Calculated properties

Mo2N [P-31m], on the lattice of V2N
functional: r²SCAN
DOS near EF (about ±0.2 eV): 0.545 states/eV per atom

intermetallic RhPt2 [P-3m1, No. 164]
functional: PET-OMAD-S (machine-learned potential)
C44: 84.70 GPa
Hill-averaged Poisson ratio: 0.341
vL (polycrystal): 4.577 km s⁻¹
shear sound speed (polycrystalline): 2.246 km s⁻¹
ΘD (elastic): 308.0 K

AlInGa4P2Sb4 [Cm, No. 8]
functional: r²SCAN
mean atomic volume: 27 Å^3/atom

molybdenum, biaxial ε∥ = -0.8%, (111) plane
functional: OFR2
ρλ figure of merit for basal-plane transport: 5.927 10⁻¹⁶ Ω m²
ρ0 × λ (∥ c): 5.961 10⁻¹⁶ Ω m²
E_strain: 3.086 meV per atom
average in-plane normal stress (+ tensile, − compressive): -3.628 GPa

scandium orthovanadate [Cmcm, No. 63]
functional: HSE
calculated minimum direct energy gap: 4.717 eV
GH: 51.77 GPa
Young's modulus (Voigt–Reuss–Hill average): 131.1 GPa
Hill-averaged Poisson ratio: 0.266
vL (polycrystal): 6.925 km s⁻¹
shear sound speed (polycrystalline): 3.909 km s⁻¹
lab value: ScVO4 (I41/amd): optical gap 3.49 eV (77 K, lowest band of the luminescence excitation spectrum)

intermetallic MoNiAl2 [Fm-3m, No. 225]
functional: GGA-PBEsol
wavenumber of the lowest-lying optical phonon at the Brillouin zone centre (negative if imaginary): 184.5 1/cm
total EPC strength λ: 0.757
electronic mean free path at T = 300 K: 2.821 nm

Bi2GaO4F [C2/m]
functional: r²SCAN
average nearest-neighbor distance at the 6-coordinate Ga site: 2.070 Å

rubidium palladium fluoride (Rb2PdF5) [P4/mmm, No. 123]
functional: r²SCAN
DOS near EF (about ±0.2 eV): 0.068 states/eV per atom

Sc3As2Se [Immm, No. 71]
functional: r²SCAN
a: 3.866 Å
b-axis lattice constant: 5.464 Å
c-axis length: 11.62 Å
theoretical density: 4.920 g/cc
avg. NN distance rNN: 2.703 Å

AlBN2 [P-4m2, No. 115]
functional: GGA-PBEsol
remark: without LO-TO splitting
highest-frequency Γ mode without LO–TO splitting: 1063 1/cm

yttrium digermanate [C2/m, No. 12]
functional: r2SCAN+D3(BJ)
direction-averaged optical dielectric constant: 3.274
static refractive index n(0) averaged over directions: 1.810
lab value: Y2Ge2O7 (P41212): refractive index 1.84

dicalcium stannate [Pbam, No. 55], at a pressure of 9 GPa
functional: r²SCAN
a: 5.648 Å
b-axis lattice constant: 9.459 Å
c-axis length: 3.213 Å
theoretical density: 5.086 g/cc
avg. NN distance rNN: 2.121 Å
shortest center-to-vertex distance in the Ca coordination polyhedron: 2.299 Å
lab value: Ca2SnO4 (Pbam): a = 5.754, b = 9.702, c = 3.266 Å (diffraction, on the paper's own axes)

Ca4BiTe2Br [I4/mmm, No. 139], at a pressure of 1 GPa
functional: r2SCAN+D3(BJ)-ATM+SOC
mean atomic volume: 31 Å^3/atom

SrCa5P3At3 [Cm, No. 8]
functional: LDA (VWN)
calculated VBM–CBM gap: 1.6 eV

Zr3PdPt2Zn3In3 [Imm2, No. 44]
functional: optB88-vdW
calculated VBM–CBM gap: 0.0 eV

intermetallic TiNi4Cu [F-43m, No. 216]
functional: revTPSS
remark: doubtful: it includes the strain energy of another functional's geometry
enthalpy of formation: -0.3 eV/atom

Mg4GeSe5 [I4/m], +1.5% biaxial strain in the (001) plane
functional: LDA
mean atomic volume: 21 Å^3/atom

CuPS [Pmn21, No. 31]
functional: r2SCAN-L
enthalpy of formation: -0.1 eV/atom

Ti2GeSi3 [Cm, No. 8]
functional: r2SCAN+SOC
mean atomic volume: 14 Å^3/atom

In5GaSe3S3 [P3m1, No. 156], biaxial ε∥ = +0.75%, (0001) plane
functional: PET-OMAD-S+D3(BJ) (machine-learned potential)
remark: without LO-TO splitting
highest-frequency Γ mode without LO–TO splitting: 285 1/cm

intermetallic CaPt3Al2 [P6/mmm, No. 191]
functional: r2SCAN+D3(BJ)-ATM
mean atomic volume: 17 Å^3/atom

strontium nickel fluoride (SrNiF6) [R-3m, No. 166], -4.5% biaxial (11-20) strain at constant perpendicular cell length
functional: GGA-PBEsol
calculated minimum direct energy gap: 1.455 eV

HgZn2Te3 [C2221]
functional: r²SCAN
wavenumber of the lowest-lying optical phonon at the Brillouin zone centre (negative if imaginary): 24.80 1/cm
κl,avg (300 K): 2.022 W/m·K
directionally averaged lattice thermal conductivity at 300 K without isotope scattering: 2.040 W/m·K

anatase titanium(IV) oxide, +1.5% [100] uniaxial strain, lateral dimensions fixed
functional: LDA (VWN)
calculated VBM–CBM gap: 2.0 eV
lab value: unstrained TiO2 (anatase, I41/amd): band gap 3.15 eV

intermetallic Ca2AuCu3 [Cm, No. 8]
functional: PET-OMat-S (machine-learned potential)
mean atomic volume: 20 Å^3/atom

intermetallic Cu3Pt [I4/mmm, No. 139]
functional: revTPSS
enthalpy of formation: -0.1 eV/atom
lab value: Cu3Pt (Pm-3m): formation enthalpy -43.2 kJ/mol, or -0.112 eV per atom

AgAlO2 [P63/mmc], +0.75% biaxial strain in the (11-20) plane
functional: r2SCAN+D3(BJ)
calculated minimum direct energy gap: 2.894 eV

intermetallic ZrNbW [Imma, No. 74]
functional: BEEF-vdW
DOS near EF (about ±0.4 eV): 1.145 states/eV per atom

intermetallic Ca2Ag8ZnHg [P-6m2, No. 187]
functional: GGA-PBEsol
C33: 148.6 GPa
C44: 27.08 GPa
Hill-averaged Poisson ratio: 0.330
vL (polycrystal): 3.833 km s⁻¹
shear sound speed (polycrystalline): 1.931 km s⁻¹
ΘD (elastic): 236.7 K

titanium tin platinum sulfide (TiSnPtS6) [R3, No. 146], biaxial ε∥ = +1.2%, (0001) plane
functional: HSEsol+SOC
calculated VBM–CBM gap: 1.2 eV

CsRbTe [F-43m]
functional: PET-OMAD-S (machine-learned potential)
wavenumber of the lowest-lying optical phonon at the Brillouin zone centre (negative if imaginary): 61.71 1/cm

CsCl-type strontium monoxide
functional: r²SCAN
theoretical density: 5.759 g/cc
avg. NN distance rNN: 2.687 Å
a: 3.103 Å
closest interatomic contact involving strontium: 2.687 Å
lab value: SrO (rock-salt, Fm-3m): density 5.1 g/cm³